DFT results

We ran LDA on MgZnO2 (space group P-4m2) (remark: without LO-TO splitting) and found that its highest zone-center phonon is 560 cm-1. We ran PBE on TaNbO5 (space group Pmn21, orthorhombic) (+0.8% equibiaxial strain in (001)) and found that its energy relative to the unstrained cell is 1.234 meV/atom and its mean in-plane stress, positive in tension is 1.997 GPa. When LuMn2Si2 (space group I4/mmm, tetragonal) is calculated with SCAN, the density of states within about 0.2 eV of the Fermi level is 0.536 states/eV per atom, the spin polarisation near the Fermi level is -30.87 % and the largest spin moment on one atom is 2.418 μB. When α-moly disilicide is calculated with PET-OMAD-S (machine-learned potential), the volume is 13.3 Å³/atom. When MoSi2 (I4/mmm) is measured, the volume is 13.42 Å³/atom (diffraction). When zinc-blende Sn0.5Ge0.5 is calculated with MACE-MPA-0 (machine-learned potential), the bulk modulus is 52 GPa. We ran PBE+D3(BJ) on ordered HfS0.5Se1.5 (space group P3m1, trigonal) ((0001) biaxial strain, ε_∥ = -1.5%, ε_⊥ = 0) and found that its lowest optical phonon at the zone centre (negative if imaginary) is 25.27 cm⁻¹. When ordered In0.75Ga0.25Sb (space group P-43m, cubic) is calculated with LDA (remark: doubtful), the shear modulus (Hill average) is 15.77 GPa, the Young's modulus (Hill average) is 42.76 GPa, the elastic constant C11 is 67.25 GPa, the elastic constant C12 is 40.70 GPa, the elastic constant C44 is 17.69 GPa and the Poisson's ratio (Hill average) is 0.356. When rutile TiO2 (space group P42/mnm) (-3% biaxial strain in the (001) plane) is calculated with GFN1-xTB (tight binding), the volume is 8.9 Å³/atom. Experiment gives unstrained TiO2 (P42/mnm) a volume of 10.40 Å³/atom (diffraction). We ran r²SCAN on IrNi3Si4 (space group Cc, monoclinic) and found that its formation energy is -0.56 eV/atom. We ran MACE-MPA-0 (machine-learned potential) on ordered Si0.5Ge0.5 (space group R-3m, rhombohedral) (-0.75% equibiaxial strain in (0001)) and found that its energy relative to the unstrained cell is 1.403 meV/atom and its mean in-plane stress, positive in tension is -1.401 GPa. When SrAg2Si2 (space group I4/mmm, tetragonal) (-1% equibiaxial strain in (001)) is calculated with PET-OMAD-S (machine-learned potential) (remark: without LO-TO splitting), the highest zone-center phonon is 409 cm-1. We ran CHGNet 0.3.0 (machine-learned potential) on rutile hafnium dioxide (space group P42/mnm, tetragonal) and found that its volume is 12.7 Å³/atom. Measurements on HfO2 (P21/c) find a volume of 11.53 Å³/atom (diffraction).